Q: What does r²SCAN+rVV10 give for the cesium silver vanadium sulfide Cs2AgVS4 in Fddd, #70?
A: The incompressibility is 20 GPa.

Task: estimate the DFT (r2SCAN) result for intermetallic Ce2Ni3RuAl2 in P3m1, #156.
Answer: net magnetic moment μ 0.00 Bohr magnetons per atom

Q: What does r²SCAN+U give for LiNiO2 (lithium nickel oxide) in C2/m, #12?
A: The heat of formation is -1.50 eV/atom.
In experiments on LiNiO2 (R-3m), the formation enthalpy is -1.537 eV/atom (powder, 298 K, high-temperature oxide melt drop solution calorimetry).

Task: estimate the DFT (PBEsol) result for intermetallic NbFe4Al5 in C2/m, #12.
Answer: volume 12.5 A^3/atom

Task: estimate the DFT (r2SCAN) result for Mn2PtO6 in P42/mnm.
Answer: net magnetic moment μ 0.00 Bohr magnetons per atom

Task: estimate the HSEsol result for the barium hafnium telluride BaHfTe3 in Pnma, #62.
Answer: heat of formation -1.37 eV/atom

Task: estimate the DFT (PBE) result for CaSO4 (calcium sulfate) in I41/amd, #141.
Answer: heat of formation -2.16 eV/atom
Experiment gives CaSO4 (α) a formation enthalpy of -340.27 kcal/mol (single crystal, 298 K).

Q: What does r²SCAN+U+rVV10 give for the cesium nickel palladium chloride Cs4Ni3PdCl12 in Im-3m, #229?
A: The net magnetic moment μ is 0.00 Bohr magnetons per atom.

Q: What does DFT (r2SCAN) give for the manganese titanium ruthenium oxide Mn2TiRuO6 in R3, #146?
A: The heat of formation is -2.15 eV/atom.

Task: estimate the r²SCAN+rVV10 result for intermetallic K3LaBi2 in I-42d, #122.
Answer: ρ_calc 4.21 g/cm^3 and cohesive energy E_c 2.69 eV/atom

Q: What does DFT (PBE) give for intermetallic MnRuAl in P3m1, #156?
A: The heat of formation is -0.38 eV/atom.

Q: What does DFT (r2SCAN) give for the iron aluminum oxide FeAl3O6 in Pm, #6?
A: The ρ_calc is 3.71 g/cm^3, the formation energy with respect to competing phases is 112 meV atom⁻¹ and the cohesive energy E_c is 6.04 eV/atom.

Q: What does DFT (PBEsol) give for the calcium beryllium zirconium nitride Ca2Be2ZrN4 in P21/c, #14 (compare: mixture)?
A: The PBEsol equilibrium volume is 11.36 A^3/atom and the PBEsol formation energy is -1.345 eV/atom.

Task: estimate the r²SCANh result for the barium neodymium bismuth oxide Ba2NdBiO6 in C2/m, #12 (remark: 4f moments left out).
Answer: net magnetic moment μ 0.00 Bohr magnetons per atom

Q: What does DFT (r2SCAN) give for the cesium silver antimonide CsAg2Sb2 in P4/mmm, #123?
A: The volume is 31.7 A^3/atom.

Task: estimate the DFT (r2SCAN) result for Ba2Mg4PtZn3 in P4mm.
Answer: ρ_calc 5.06 g/cm^3, formation energy with respect to competing phases 45 meV atom⁻¹, cohesive energy E_c 2.42 eV/atom and density of states at the Fermi energy 0.66 per eV per atom